Calculated properties

Crystal & Symmetry & Case & Functional & Result & lab value \\
\hline
Sr2AsI & R-3m & +1.5% uniaxial strain along [1-100] & DFT-HSE06 & calculated smallest direct gap 2.329 eV; energy relative to the unstrained cell 1.246 meV/atom; uniaxial stress, positive in tension 0.736 GPa & - \\
Mg$_{4}$O$_{5}$Zn & I4/mmm, tetragonal & at 9 GPa & DFT-r2SCAN & calculated smallest direct gap 4.919 eV & - \\
F$_{6}$MgTi & Fm$\bar{3}$m, cubic & - & r2SCAN0 & calculated smallest direct gap 8.068 eV & - \\
HfMgO$_{6}$Y$_{2}$ & R$\bar{3}$, rhombohedral & - & DFT-PBEsol & calculated smallest direct gap 4.541 eV & - \\
hexagonal Li$_{3}$P & P6$_{3}$/mmc, hexagonal & - & SCAN & calculated smallest direct gap 2.533 eV & - \\
rhombohedral GaLaO$_{3}$ & - & +2.4% uniaxial strain along [1-100] & DFT-HSE06 & calculated smallest direct gap 5.397 eV & unstrained GaLaO3 (Pnma): band gap = 4.4 eV \\
Al$_{3}$AsInP$_{3}$ & Pmm2, orthorhombic & on the lattice of GaAl3P3As & r2SCAN0 & calculated smallest direct gap 3.038 eV & - \\
GeMg$_{4}$S$_{2}$Se$_{3}$ & Cm, monoclinic & - & DFT-HSE06 & calculated smallest direct gap 1.726 eV & - \\
half-Heusler LuNiSb & - & at 4 GPa & DFT-HSE06 & calculated smallest direct gap 1.679 eV & - \\
O$_{4}$SnZr & Cmmm, orthorhombic & - & DFT (LDA) & calculated smallest direct gap 2.065 eV & - \\
MgZrIrAl & F-43m & - & r2SCAN+rVV10 & calculated smallest direct gap 1.711 eV & - \\
Al$_{3}$As$_{3}$InSb & P3m1, trigonal & - & DFT-PBEsol & calculated smallest direct gap 0.336 eV & - \\
Li$_{2}$Na$_{2}$P$_{2}$Sr & R$\bar{3}$m, rhombohedral & - & M05-2X & calculated smallest direct gap 3.754 eV & - \\
1T-HfS$_{2}$ & P$\bar{3}$m1, trigonal & - & rVV10 & calculated smallest direct gap 1.829 eV & - \\
AsGa$_{2}$In$_{2}$P$_{2}$Sb & P2, monoclinic & +1% biaxial strain in the (100) plane & DFT-HSE06 & calculated smallest direct gap 0.517 eV & - \\
Cd$_{4}$SeTe$_{3}$ & I$\bar{4}$2m, tetragonal & - & DFT-PBEsol & calculated smallest direct gap 0.555 eV & - \\
AlNbO$_{4}$ & Cmmm, orthorhombic & +2% biaxial strain in the (100) plane & DD-r2SCANH & calculated smallest direct gap 3.761 eV & - \\
Cl$_{6}$Li$_{2}$RbY & R$\bar{3}$, rhombohedral & - & SG4 & calculated smallest direct gap 5.392 eV & - \\
Cd$_{4}$CsP$_{3}$ & P4/mmm, tetragonal & - & r2SCAN0 & calculated smallest direct gap 2.024 eV & - \\
Ag$_{2}$BeGeS$_{4}$ & I$\bar{4}$, tetragonal & +3.38% shear strain between [110] and [001] & r2SCAN0+SOC & calculated smallest direct gap 3.614 eV & - \\
antifluorite Li2Te & Fm-3m & - & DFT-HSE06 & calculated smallest direct gap 4.049 eV & - \\
Rh2O3(II)-type In$_{2}$O$_{3}$ & - & +4.5% biaxial strain in the (001) plane & PBE0 & calculated smallest direct gap 2.668 eV & In2O3 (Ia-3): optical gap = 3.75 eV (undoped) \\
Si$_{7}$Sn & P$\bar{4}$m2, tetragonal & on the lattice of GeSi7 & DFT-HSE06 & calculated smallest direct gap 0.762 eV & - \\
Cl$_{4}$CsGeRb & I4mm, tetragonal & +1% uniaxial strain along [110] & DFT-PBEsol & calculated smallest direct gap 1.373 eV & - \\